Calculated properties

## Cu4Ni2Sn3Sb3 (space group R32), +3% biaxial strain in the (11-20) plane
HSE06 results
computed electronic band gap: 0.00 eV

## AlSH (space group P6̄m2, No. 187)
TM results
density of states within about 0.2 eV of the Fermi energy: 0.145 states/eV per atom

## Sc3CoPd2 (space group P4/mmm)
BLYP results
V/N: 17.9 Å^3/atom

## Rb₃TlSi₂Se₆ (space group P1, No. 1)
r2SCAN results
mean nearest-neighbour (NN) distance of rubidium for a coordination number of 8: 3.684 Å

## Ag₃CuAl₆ (space group P3̄m1, No. 164)
SevenNet-l3i5 (machine-learned potential) results
ΔH_f: -0.06 eV per atom

## Sb₂AlP₂As (space group P3̄m1, No. 164)
PET-OMat-S (machine-learned potential) results
V/N: 21.1 Å^3/atom

## IrPt (space group R-3m)
TPSS results
density of states within about 0.2 eV of the Fermi energy: 1.339 states/eV per atom
⟨v_F⟩: 4.822 10⁵ m/s

## Cd5OS4 (space group I-4m2)
r²SCAN+D3(BJ) results
reciprocal of the direction-averaged inverse hole effective mass: 0.362 m0

## InGa4AlNAs5 (space group Cm)
rev-vdW-DF2 results
remark: doubtful: it includes the strain energy of another functional's geometry
ΔH_f: -0.26 eV per atom

## ordered LiNbSe₁.₅Te₀.₅ (space group P3m1, No. 156)
r2SCAN results
V/N: 19.4 Å^3/atom

## MgMoN2 (space group P63/mmc)
HSEsol results
computed electronic band gap: 1.24 eV

## InGaAl2O6 (space group R-3), -0.5% uniaxial strain along [0001]
HISS results
computed electronic band gap: 6.14 eV

## BaSr₂Pb₃S₆ (space group C2/m, No. 12)
HSE06 results
computed electronic band gap: 2.48 eV

## Zn₂AlNO₂ (space group Cmc2₁, No. 36)
r2SCAN results
low-frequency dielectric constant: 8.9

## Au₂HgGeTe₄ (space group I4̄2m, No. 121)
PBEsol results
wavenumber of the lowest-lying optical phonon at the Brillouin zone centre (negative if imaginary): 18.55 cm^-1

## RhNiCd₂ (space group P4/mmm, No. 123)
r2SCAN results
computed electronic band gap: 0.00 eV

## titanium nitride (space group Cm, No. 8)
AM05 results
V/N: 10.3 Å^3/atom
experiment: TiN (Fm-3m): volume 9.51 Å³/atom (diffraction)

## ordered InP₀.₂As₀.₄Sb₀.₄ (space group C2/m, No. 12), +6.75% shear strain between [001] and [010]
MS-PBEl results
density of states within about 0.2 eV of the Fermi energy: 0.478 states/eV per atom

## AgCu₂Br₄ (space group I4̄, No. 82)
OFR2 results
ΔH_f: -0.50 eV per atom

## BeHgZnSe3 (space group Imm2)
HSE06 results
ΔH_f: -0.65 eV per atom

## BaZn₂Pb₃S₆ (space group C2/m, No. 12)
RS-DDH results
computed electronic band gap: 1.54 eV

## trigonal silver fulminate (AgNCO) (space group R-3)
PBE0 results
V/N: 17.9 Å^3/atom
experiment: volume 16.27 Å³/atom (diffraction)

## BaPtWO₆ (space group P312, No. 149)
r2SCAN results
low-frequency dielectric constant: 14.3

## BaSr₂S₃ (space group Immm, No. 71)
PET-OMat-S (machine-learned potential) results
bulk modulus B_0: 45 GPa

## TiPdSn (space group F4̄3m, No. 216), on the lattice of HfPdSn
PBEsol results
remark: without LO-TO splitting
highest phonon wavenumber at q = 0 (without LO–TO splitting): 186 cm^-1

## Mg₂LiGaS₄ (space group I4̄2m, No. 121)
r2SCAN results
reciprocal of the direction-averaged inverse hole effective mass: 0.754 m0

## CaCuAl6 (space group P4/mmm)
PBEsol results
ΔH_f: -0.18 eV per atom

## AgCuAl₄ (space group R3̄m, No. 166)
r2SCAN results
phonon-limited basal-plane resistivity at 300 K: 5.901 μΩ-cm
ρ_c (phonon-limited, 300 K): 6.415 μΩ-cm
λ_e-ph: 0.335
electron mean free path at 300 K: 17.73 nm

## chalcopyrite CuGaSe2 (space group I-42d), at 1 GPa
PET-OMAD-S (machine-learned potential) results
G_VRH: 27.24 GPa
VRH Young's modulus: 72.56 GPa
elastic stiffness coefficient c11: 93.70 GPa
elastic stiffness coefficient c12: 61.47 GPa
elastic stiffness coefficient c13: 61.21 GPa
elastic stiffness coefficient c33: 92.77 GPa

## BeCaSnSiP₄ (space group I4̄, No. 82)
PET-MAD-S 1.6 (machine-learned potential) results
ΔH_f: -0.34 eV per atom

## lithium oxide (space group P4₂/mnm, No. 136)
PBEsol+D3(BJ) results
computed electronic band gap: 3.49 eV
experiment: Li2O (Fm-3m): band gap 8.0 eV (single crystal)

## ScAgTe₂ (space group P4̄2₁m, No. 113)
HSE06 results
wavenumber of the lowest-lying optical phonon at the Brillouin zone centre (negative if imaginary): 42.86 cm^-1